DFT results

## PtCo2FeN (P4/mmm, No. 123)
PBEsol results
remark: without LO-TO splitting
highest optical phonon frequency at Γ: 620 cm⁻¹

## FeB-type hafnium monosilicide (Pnma, No. 62)
r2SCAN results
average volume per atom: 16.9 Å³/atom
measured: volume 16.97 Å³/atom (diffraction)

## Cu4Ti3 (I4/mmm, No. 139), -1.6% uniaxial strain along [001]
r2SCAN results
average volume per atom: 13.7 Å³/atom
measured: unstrained Cu4Ti3 (I4/mmm): volume 13.86 Å³/atom (diffraction)

## GaInLiNaS4 (I-4, No. 82)
HSE06 results
calculated bandgap energy: 3.65 eV

## NiRu2Hf3 (I4/mmm, No. 139), I4/mmm order with 67% unlike pairs
PBEsol results
longitudinal wave velocity of the polycrystalline aggregate: 4.620 km/s
polycrystalline shear wave velocity: 2.296 km/s
Debye temperature (elastic): 302.8 K

## α-elemental boron (R-3m, No. 166)
TASK results
calculated bandgap energy: 1.50 eV
measured: B (phase not stated): band gap 1.55 eV (298 K)

## Al2B4SbPAs4 (Cm)
r2SCAN+rVV10 results
calculated direct gap Eg,dir: 0.595 eV

## In2Au5Cu (Pmm2, No. 25)
r2SCAN results
average volume per atom: 17.8 Å³/atom

## zirconium dodecaboride (Fm-3m, No. 225)
r2SCAN results
density of states N(E) averaged over approximately EF ± 0.4 eV: 0.096 states/eV per atom

## Cs2GeTe2 (Ibam)
r2SCAN results
remark: doubtful
harmonic average of the effective mass of holes over crystal directions: 0.757 m_e

## HgPbSe2 (Pmc2_1, No. 26)
AM05 results
remark: doubtful
average electron effective mass: 0.55 m_e

## Cu2CaGeS2Se2 (C2)
TASK results
average electron effective mass: 0.82 m_e

## SrCaAgMg (P-1)
PBEsol results
volumetric mass density: 3.568 g/cc
mean nearest-neighbour distance: 3.035 angstrom
unit-cell parameter a: 7.789 angstrom
b-axis length: 7.835 angstrom
unit-cell edge length c: 8.748 angstrom

## C8H2Cl4O4 (C2/m, No. 12), at 4.5 GPa
HSE06+D3 results
remark: doubtful
average electron effective mass: 1.95 m_e

## Ti3GeN2 (P6_3/mmc, No. 194), -1.5% biaxial strain in the (11-20) plane
r2SCAN results
unit-cell parameter a: 2.979 angstrom
unit-cell edge length c: 17.61 angstrom
volumetric mass density: 5.918 g/cc
mean nearest-neighbour distance: 2.176 angstrom
shortest center-to-vertex distance in the Ge coordination polyhedron: 2.660 angstrom
maximum distance from Ge to its first-shell neighbors: 3.037 angstrom

## C3F3BrN2S3 (P21/m), on the lattice of C3H3BrN2S3
PBEsol0 results
calculated bandgap energy: 2.88 eV

## Li5MnPt6 (Immm), spins ferromagnetic
HSE06 results
density of states N(E) averaged over approximately EF ± 0.4 eV: 0.250 states/eV per atom
spin polarization near the Fermi level: 5.40 %
largest local magnetic moment (spin contribution): 4.201 μ_B

## iron mononitride (I4/mmm, No. 139)
PBEsol results
bulk modulus B0: 250 GPa
measured: FeN (P63/mmc): bulk modulus 185 GPa (single crystal, single-crystal synchrotron XRD in a diamond anvil cell)

## distrontium silicate (I4/mmm, No. 139)
MACE-MPA-0+D3(BJ) (machine-learned potential) results
average volume per atom: 12.1 Å³/atom

## RuFeP4 (P2/m), +2% biaxial strain in the (001) plane
HSE06 results
unit-cell parameter a: 5.088 angstrom
b-axis length: 2.838 angstrom
unit-cell edge length c: 5.723 angstrom
volumetric mass density: 5.642 g/cc
mean nearest-neighbour distance: 2.263 angstrom
shortest center-to-vertex distance in the Fe coordination polyhedron: 2.259 angstrom

## Hf3ZrO8 (Amm2), +2% biaxial strain in the (001) plane
GW (G₀W₀@HSE06) results
calculated bandgap energy: 6.19 eV

## Hg2Cd2STe3 (P3m1, No. 156), -0.5% biaxial strain in the (0001) plane
HSE06 results
calculated direct gap Eg,dir: 0.215 eV
energy difference ΔE with respect to the unstrained lattice: 0.384 meV atom⁻¹
half-trace of the in-plane stress tensor (compression negative): -0.378 GPa

## PbMoV2 (Ama2, No. 40)
SCAN results
density of states N(E) averaged over approximately EF ± 0.2 eV: 0.446 states/eV per atom

## Mg3IrAu2 (P4/mmm)
PBEsol results
remark: without LO-TO splitting
highest optical phonon frequency at Γ: 313 cm⁻¹

## GaSc3 (Pm-3m, No. 221)
PBEsol results
density of states N(E) averaged over approximately EF ± 0.2 eV: 1.542 states/eV per atom
mean Fermi speed: 2.034 10⁵ m/s
GH: 40.96 GPa
Hill Young's modulus EH: 102.7 GPa
elastic tensor component C11: 112.8 GPa
elastic tensor component C12: 47.69 GPa

## Sn4SbAs2 (Ama2, No. 40)
r2SCAN results
calculated bandgap energy: 0.00 eV

## SnSi3O6 (R3, No. 146), R3 order with 54% unlike pairs
vdW-DF-cx results
remark: doubtful: it includes the strain energy of another functional's geometry
energy relative to the R3 ordering with 46% unlike pairs: -507.8 meV atom⁻¹

## CoZrGe (Pnma, No. 62), -2% uniaxial strain along [010]
HSE06 results
calculated bandgap energy: 0.00 eV

## Pb3SSeTe (Imm2, No. 44)
BLYP results
calculated bandgap energy: 0.71 eV

## Sc2Ni9Ga (P4/mmm)
LDA results
density of states N(E) averaged over approximately EF ± 0.4 eV: 1.002 states/eV per atom
spin polarization near the Fermi level: -8.50 %
largest local magnetic moment (spin contribution): 0.151 μ_B

## AlNiCoTa (F-43m, No. 216)
r2SCAN results
calculated bandgap energy: 0.00 eV

## β-molybdenum monoboride (Cmcm, No. 63), -1.6% uniaxial strain along [010]
r2SCAN results
average volume per atom: 10.2 Å³/atom
measured: unstrained MoB (I41/amd): volume 10.23 Å³/atom (diffraction)